DFT results

r²SCAN gives RbZn4P3 in R-3m, #166 a cell volume per atom of 20.6 Å³ per atom. Measurements on RbZn4P3 (P4/mmm) find a volume of 20.74 Å³/atom (200 K, diffraction).
GGA-PBEsol gives Al2HfZn3 in P4/mmm a cell volume per atom of 15.8 Å³ per atom.
EAM (force field) predicts that Pd7Ni in Fm-3m, #225 has a cell volume per atom of 14.4 Å³ per atom.
HSE predicts that BaPdGeSi2 in I4mm, #107 has a cell volume per atom of 20.4 Å³ per atom.
SevenNet-l3i5 (machine-learned potential) gives Zr6CB5 in P4/mmm, #123 a cell volume per atom of 14.5 Å³ per atom.
GGA-PBEsol gives Ge4Te7Se in P3m1, #156 a cell volume per atom of 26.0 Å³ per atom.
mBEEF gives epsilon-tetramanganese nitride a cell volume per atom of 12.5 Å³ per atom. When it is measured, the volume is 11.57 Å³/atom (diffraction).
GGA-PBEsol gives Sr8N4Se in F-43m, #216 a cell volume per atom of 27.5 Å³ per atom.
LDA predicts that InGa2AlP4 in P-4m2, #115 has a cell volume per atom of 21.2 Å³ per atom.
r²SCAN predicts that cubic perovskite BaNbO3 has a cell volume per atom of 13.8 Å³ per atom. As measured, BaNbO3 (Pm-3m) has a volume of 13.18 Å³/atom (diffraction).
PET-OMAD-S (machine-learned potential) predicts that Na8Se3O in Pm-3m has a cell volume per atom of 22.8 Å³ per atom.
GGA-PBEsol predicts that In2AlSb3 in Cm, #8 has a cell volume per atom of 32.7 Å³ per atom.